Within PBEsol, tetragonal BeLiAs (P4/nmm) is found to have a mean atomic volume of 14.3 Å³/atom. Experimentally, BeLiAs (P4/nmm) has a volume of 14.57 Å³/atom (diffraction).
cubic CoV3 (Pm-3n) was studied in BLYP, where its mean atomic volume equals 13.0 Å³/atom.
orthorhombic Al3Ag (Cmmm) was studied in PBE, where its mean atomic volume equals 16.8 Å³/atom.
Within PBE, cubic Au2S (gold(I) sulfide) (Pn-3m) (at 4 GPa) is found to have a mean atomic volume of 24.4 Å³/atom. In the lab, Au2S (Pn-3m) at ambient pressure shows a volume of 21.09 Å³/atom (diffraction).
Within MACE-MPA-0 (machine-learned potential), trigonal WHfCN (P3m1) is found to have a mean atomic volume of 11.2 Å³/atom.
Within PET-OMAD-S (machine-learned potential), cubic GaAu (P213) is found to have a mean atomic volume of 17.0 Å³/atom. As measured, GaAu (Pnma) has a volume of 17.14 Å³/atom (diffraction).
Within PET-MAD-S 1.6 (machine-learned potential), Mg2Si (Fm-3m) (+1.6% uniaxial strain along [111]) is found to have a mean atomic volume of 21.4 Å³/atom. Experimentally, unstrained Mg2Si (Fm-3m) has a volume of 21.34 Å³/atom (diffraction).
PtS (P42/mmc) (-1.5% uniaxial strain along [001]) was studied in PET-OMAD-S (machine-learned potential), where its mean atomic volume equals 18.3 Å³/atom. In the lab, unstrained PtS (P42/mmc) shows a volume of 18.36 Å³/atom (diffraction).
trigonal RuTiCN (P3m1) was studied in PET-OMat-S (machine-learned potential), where its mean atomic volume equals 10.2 Å³/atom.
Within LDA, γ-titanium aluminide (+1% strain applied along the [110] axis) is found to have a mean atomic volume of 15.4 Å³/atom.
Na2Te (Fm-3m) (-1.6% uniaxial strain along [110]) was studied in PBE, where its mean atomic volume equals 33.1 Å³/atom. Experimentally, unstrained Na2Te (Fm-3m) has a volume of 32.60 Å³/atom (diffraction).
3C-silicon carbide (F-43m) (+3% strain applied along the [111] axis) was studied in PBEsol, where its mean atomic volume equals 10.6 Å³/atom. Experiment gives unstrained SiC (F-43m) a volume of 10.35 Å³/atom (diffraction).
Within AM05, cristobalite-type boron phosphate is found to have a mean atomic volume of 10.9 Å³/atom. In experiments on BPO4 (I-4), the volume is 10.38 Å³/atom (diffraction).
Ti2HfCN2 (I4/mmm) was studied in LDA, where its mean atomic volume equals 10.1 Å³/atom.
tetragonal CdF2 (cadmium fluoride) (P42/mnm) was studied in PBEsol, where its mean atomic volume equals 15.3 Å³/atom. In the lab, CdF2 (Fm-3m) shows a volume of 13.03 Å³/atom (diffraction).
Within PBE, AlB2-type zirconium diboride is found to have a mean atomic volume of 10.2 Å³/atom. In the lab, it shows a volume of 10.18 Å³/atom (diffraction).
Within PET-OMat-S (machine-learned potential), bcc sodium (at 8 GPa) is found to have a mean atomic volume of 23.7 Å³/atom. Experimentally, Na (Im-3m) at ambient pressure has a volume of 37.98 Å³/atom (78 K, diffraction).
CsAu (Pm-3m) (at 3 GPa) was studied in LDA+SOC, where its mean atomic volume equals 29.8 Å³/atom. When CsAu (Pm-3m) at ambient pressure is measured, the volume is 38.60 Å³/atom (293 K, diffraction).
tetragonal B2NP (P-4m2) was studied in PBEsol, where its mean atomic volume equals 8.6 Å³/atom.
Within r2SCAN, zinc-blende ZnS (F-43m) (-1.2% (001) biaxial strain) is found to have a mean atomic volume of 19.4 Å³/atom. In experiments on unstrained ZnS (F-43m), the volume is 20.51 Å³/atom (diffraction).
cubic Ta (tantalum) (Im-3m) (-0.5% (001) biaxial strain) was studied in PET-MAD-S 1.6 (machine-learned potential), where its mean atomic volume equals 18.1 Å³/atom. When unstrained Ta (Im-3m) is measured, the volume is 18.06 Å³/atom (diffraction).
Pd (palladium) (-2% (001) biaxial strain) was studied in PBEsol, where its mean atomic volume equals 14.4 Å³/atom. Experiment gives unstrained Pd (Fm-3m) a volume of 14.75 Å³/atom (diffraction).
Within SCAN, rhombohedral NaPCO (R3m) is found to have a mean atomic volume of 19.7 Å³/atom.
Within PBEsol, rock-salt PbTe (Fm-3m) is found to have a mean atomic volume of 33.3 Å³/atom. Experimentally, PbTe (Fm-3m) has a volume of 29.18 Å³/atom (diffraction).
Within r2SCAN, trigonal ordered AlP0.5As0.5 (P3m1) (+2.4% (11-20) biaxial strain) is found to have a mean atomic volume of 22.5 Å³/atom.
cubic LiZnP (lithium zinc phosphide) (F-43m) was studied in LDA, where its mean atomic volume equals 14.7 Å³/atom. Measurements on it find a volume of 16.08 Å³/atom (diffraction).
Within PBE, hcp cadmium (P63/mmc) is found to have a mean atomic volume of 22.6 Å³/atom. In the lab, it shows a volume of 21.59 Å³/atom (diffraction).
A15 Ti3Ir (Pm-3n) was studied in LDA, where its mean atomic volume equals 14.8 Å³/atom. Experiment gives it a volume of 15.71 Å³/atom (diffraction).
NiH (Fm-3m) was studied in SevenNet-0 (machine-learned potential), where its mean atomic volume equals 6.4 Å³/atom.
AlB2-type titanium diboride was studied in PBE, where its mean atomic volume equals 8.6 Å³/atom. Experiment gives it a volume of 8.59 Å³/atom (diffraction).
Within AM05, cubic Ag7Li (Fm-3m) is found to have a mean atomic volume of 16.6 Å³/atom.
hcp scandium (P63/mmc) (at 1.5 GPa) was studied in PBEsol, where its mean atomic volume equals 23.1 Å³/atom. Measurements on Sc (P63/mmc) at ambient pressure find a volume of 25.00 Å³/atom (diffraction).